DFT results

MACE-MPA-0 (machine-learned potential) gives Zr3Nb3Ir2 (R32, rhombohedral) a Voigt–Reuss–Hill shear modulus of 38.04 GPa, a Hill-averaged Young's modulus of 106.6 GPa, a C11 of 229.2 GPa, a C12 of 151.2 GPa, a C13 of 161.7 GPa and a C33 of 215.9 GPa.
r2SCAN meta-GGA gives Si5CGe4 (R3m, rhombohedral) (uniaxial strain ε = -2% along [0001]) a mean atomic volume of 18.8 Å³ per atom.
r2SCAN meta-GGA predicts that K2PtS2 (Cmc21, orthorhombic) has a one-third of the trace of the high-frequency dielectric tensor of 4.848 and an isotropically averaged refractive index n(λ → ∞) of 2.202.
DFT-LDA predicts that AgZn2AlO4 (I-42m, tetragonal) (remark: doubtful: the gap is so narrow that the bands may be inverted) has a hole conductivity effective mass (directional harmonic mean) of 2.322 m₀.
vdW-DF-cx gives TaZr3Ti2N6 (P-3m1, trigonal) (remark: doubtful: it includes the strain energy of another functional's geometry) a ΔE_f of -2.04 eV/atom.
r2SCAN meta-GGA predicts that In2PSb (R3m, rhombohedral) has a mean atomic volume of 30.3 Å³ per atom.
DFT (PBEsol) gives CaNiAg (Imma, orthorhombic) an electron-phonon resistivity at 300 K of 15.3 μΩ cm.
MACE-MPA-0 (machine-learned potential) predicts that TiTaGaC (P-3m1) (-1.5% biaxial strain in the (0001) plane) has a mean atomic volume of 13.9 Å³ per atom.
DFT (PBEsol) predicts that Ti2Nb2VFe (C2/m, monoclinic) has a density of electronic states g(E) within roughly 0.4 eV on either side of the Fermi level of 0.976 states/eV per atom, a Voigt–Reuss–Hill shear modulus of 56.81 GPa, a Hill-averaged Young's modulus of 153.4 GPa, an ω_max(Γ) of the simulation cell of 366.9 cm-1, an E_mix (ref. Ti2V3Fe and Ti2Nb3Fe, both R-3m) of 23.60 meV per atom and a polycrystalline Poisson's ratio ν (Hill average) of 0.350.
HSE06 hybrid DFT gives SnPb3Se2Te2 (Fmm2, orthorhombic) a theoretical band gap E_g of 0.39 eV.
DFT (PBEsol) gives RbKH2I4 (I222) a lowest Γ-point phonon frequency excluding acoustic modes (imaginary reported as negative) of 23.19 cm-1, a one-third of the trace of the high-frequency dielectric tensor of 3.570 and an isotropically averaged refractive index n(λ → ∞) of 1.889.
HISS gives KMg2Cd2As3 (R-3m, rhombohedral) an effective mass of electrons of 0.10 m₀.
HSE06 hybrid DFT gives LaPtZn (P-6m2, hexagonal) (remark: doubtful: it includes the strain energy of another functional's geometry) a ΔE_f of -0.94 eV/atom.
SevenNet-0 (machine-learned potential) gives Na2Cu2ZrSe4 (C2/m, monoclinic) a ΔE_f of -0.92 eV/atom.
DFT (PBEsol) predicts that Ag2ZnSiO4 (Pc, monoclinic) has a mean atomic volume of 12.8 Å³ per atom. Experiment gives it a volume of 12.98 Å³/atom (diffraction).
rVV10 gives LiS8 (P-1, triclinic) (P = 1.5 GPa) a mean atomic volume of 20.4 Å³ per atom.
DFT (PBEsol) predicts that ScPO4 (P2/c) (remark: doubtful) has an effective mass of electrons of 1.20 m₀.
TM gives Sn3PtS6Se2 (P3m1) (-2.4% uniaxial strain along [11-20]) a theoretical min. direct gap of 1.521 eV.
DFT (PBEsol) gives Cd2ZrO4 (Pbam, orthorhombic) a theoretical min. direct gap of 1.517 eV.
SevenNet-0+D3(BJ) (machine-learned potential) predicts that In2Ga2S3Se (R3m, rhombohedral) has a lowest Γ-point phonon frequency excluding acoustic modes (imaginary reported as negative) of 18.76 cm-1.
r2SCAN+D3(BJ)-ATM gives Na6OTe2 (Fm-3m) a lowest Γ-point phonon frequency excluding acoustic modes (imaginary reported as negative) of 39.34 cm-1, a one-third of the trace of the high-frequency dielectric tensor of 4.814, an isotropically averaged refractive index n(λ → ∞) of 2.194 and an optical anisotropy Δn (n_e − n_o) of 0.000.
PET-OMAD-S (machine-learned potential) gives Ca3BeN2O (P4/mmm, tetragonal) a B_0 of 95 GPa.
r2SCAN meta-GGA gives In2Ga2N3As (Pmm2) (+2.4% biaxial strain in the (010) plane) (remark: without LO-TO splitting) a highest optical phonon frequency at Γ of 542 cm-1.
DFT-LDA gives GaN ((11-20)-plane biaxial strain: +3%) a mean atomic volume of 11.7 Å³ per atom. When unstrained GaN (P63mc) is measured, the volume is 11.52 Å³/atom (diffraction).
DFT (PBEsol) predicts that AlB4N5 (I-4m2, tetragonal) ((001)-plane biaxial strain: -1.5%) has an energy relative to the unstrained structure of 6.973 meV per atom and an average in-plane stress (tensile positive) of -11.43 GPa.
HSE06 hybrid DFT gives NiAs-type PtBi a mean atomic volume of 22.8 Å³ per atom. When it is measured, the volume is 22.13 Å³/atom (diffraction).
rVV10 gives VMoSSe3 (P3m1) (on the lattice of NbMoSSe3) (remark: without LO-TO splitting) a highest optical phonon frequency at Γ of 392 cm-1.
r2SCAN meta-GGA gives ZrZnCu4 (F-43m) (on the lattice of ZrAuCu4) a lowest Γ-point phonon frequency excluding acoustic modes (imaginary reported as negative) of 101.8 cm-1.
r2SCAN meta-GGA predicts that half-Heusler CdCuSb has a crystal density of 7.870 g/cm³, an average nearest-neighbor distance of 2.732 Å, a length of lattice vector a of 6.310 Å and an average nearest-neighbor distance at the 4-coordinate Cd site of 2.732 Å. Experiment gives it a = 6.262 Å (cubic fluorite-like).
PET-OMat-S (machine-learned potential) gives AlB3P2Bi2 (Cmm2) a mean atomic volume of 18.4 Å³ per atom.
SOGGA11 predicts that MgCuZn2 (I-4m2) (on the lattice of MgAgZn2) has a theoretical band gap E_g of 0.00 eV.
r2SCAN meta-GGA predicts that ZnBi2SnO6 (R3) has a crystal density of 8.583 g/cm³, an average nearest-neighbor distance of 2.077 Å, a length of lattice vector a of 5.726 Å and an average nearest-neighbor distance at the 6-coordinate Sn site of 2.079 Å.